First-principles data

Ti2Nb2IrCu (P4/mmm), on the lattice of Zr2Ti2IrCu
functional: r2SCAN
electronic density of states near the Fermi level (within about 0.2 eV): 1.063 states/eV per atom

LiICl2 (P6_3/mmc), external pressure of 0.5 GPa
functional: PBEsol
electron effective mass: 0.49 m_0

WMnSr2O6 (P2_1/c)
functional: HSE06
remark: not the ground state
net magnetic moment μ: 0.50 μB/atom

Co3Ge2S2 (R-3m)
functional: LDA
net magnetic moment μ: 0.00 μB/atom

double perovskite GdBa2SbO6
functional: r2SCAN
formation energy: -2.96 eV per atom

UCu2P2 (P-3m1), +2.25% biaxial strain in the (10-10) plane
functional: PBEsol
calculated band gap: 0.00 eV

NiAs-type PdTe
functional: HSE06
electronic density of states near the Fermi level (within about 0.2 eV): 0.352 states/eV per atom
mean Fermi velocity ⟨v_F⟩: 7.317 10⁵ m/s

NiCoZn2Cr2 (Amm2)
functional: WC
remark: doubtful: it includes the strain energy of another functional's geometry
formation energy: 0.00 eV per atom

Au3Mn (Pm-3m)
functional: SevenNet-l3i5 (machine-learned potential)
remark: not the ground state
V/N: 16.8 Å3/atom

Co (Fm-3m), spins parallel
functional: optB88-vdW+SOC
electronic density of states near the Fermi level (within about 0.4 eV): 1.183 states/eV per atom
max. atomic spin moment m_s: 1.596 μB
largest orbital moment magnitude on any atom: 0.068 μB
observed: Co (cubic close-packed (fcc), nanocrystalline, Fm-3m): ordered moment = 1.8 μB (film, 21.6 nm, for Co, 300 K, SQUID magnetometry)

La2O3 (Pnma), +1% (100) biaxial strain
functional: r2SCAN
d_max from O to its first coordination shell: 2.800 Å
strain perpendicular to the (100) plane: -0.846 %

HfZnO3 (R-3), using the ZnTiO3 cell parameters
functional: PET-OMat-S (machine-learned potential)
single-crystal elastic constant C44: 50.84 GPa
ν_H: 0.397
longitudinal wave velocity of the polycrystalline aggregate: 5.886 km s⁻¹
transverse elastic wave velocity in the polycrystal: 2.434 km s⁻¹
Debye temperature (elastic): 372.1 K

YbFCl (P4/nmm), external pressure of 12 GPa
functional: r2SCAN
remark: doubtful: two programs disagree under PBEsol
V/N: 14.0 Å3/atom

Ni5Rh4Co2 (P-1)
functional: HSE06
remark: doubtful
formation energy: -0.18 eV per atom

cubic YOH (F-43m)
functional: PBEsol
formation energy: -2.39 eV per atom

Mg4Na2KCsAs4 (I4mm)
functional: PET-OMAD-S (machine-learned potential)
single-crystal elastic constant C44: 8.46 GPa
ν_H: 0.243
longitudinal wave velocity of the polycrystalline aggregate: 3.555 km s⁻¹
transverse elastic wave velocity in the polycrystal: 2.071 km s⁻¹
Debye temperature (elastic): 228.9 K

AuSbO2 (R-3m), -2% (0001) biaxial strain
functional: r2SCAN
energy relative to the unstrained structure: 5.007 meV atom⁻¹
average in-plane stress (tensile positive): -2.179 GPa

Hg2Cd3Se2Te3 (Cm), -0.8% (001) biaxial strain
functional: MACE-MPA-0 (machine-learned potential)
energy relative to the unstrained structure: 0.967 meV atom⁻¹
average in-plane stress (tensile positive): -0.566 GPa

Ta3O8 (Pmma), uniaxial strain ∥ [010]: +0.75%
functional: SevenNet-l3i5 (machine-learned potential)
energy relative to the unstrained structure: 1.239 meV atom⁻¹
σ (uniaxial, tension positive): 3.816 GPa

ZnRu4Mo3 (R-3m)
functional: r2SCAN
V/N: 14.4 Å3/atom

AlLuH6 (R-3m), external pressure of 8 GPa
functional: r2SCAN+D4
V/N: 7.3 Å3/atom

La2SiBr2 (P-3m1)
functional: rev-vdW-DF2
unit-cell edge length a: 4.385 Å
c-axis lattice parameter: 9.890 Å
crystallographic density D_x: 4.695 g/cm³
mean nearest-neighbor separation: 3.064 Å

BiAgCs2Br6 (Fm-3m), external pressure of 3 GPa
functional: PBEsol
remark: without LO-TO splitting
highest-frequency Γ mode without LO–TO splitting: 206 1/cm
observed: BiAgCs2Br6 (Fm-3m) at ambient pressure: highest zone-centre phonon = 175 cm⁻¹ (single crystal, Raman spectroscopy at 532 nm)

Ga3Al3AgSr (P4mm), -0.5% (100) biaxial strain
functional: r2SCAN
energy relative to the unstrained structure: 0.363 meV atom⁻¹
average in-plane stress (tensile positive): -0.636 GPa